With PET-OMAD-S (machine-learned potential), we obtain for zinc-blende InAs (F-43m) an atomic volume of 28.3 Å³ per atom. In experiments on it, the volume is 27.79 Å³/atom (diffraction).

With DFT (LDA), we obtain for Nowotny–Juza CdLiN an atomic volume of 12.1 Å³ per atom.

Calculations on B2NAs (P-4m2) (at 9 GPa) with revTPSS yield an atomic volume of 9.2 Å³ per atom.

Calculations on AlB2-type HfB2 (P6/mmm) with DFT-PBE yield an atomic volume of 10.0 Å³ per atom. In experiments on it, the volume is 9.90 Å³/atom (diffraction).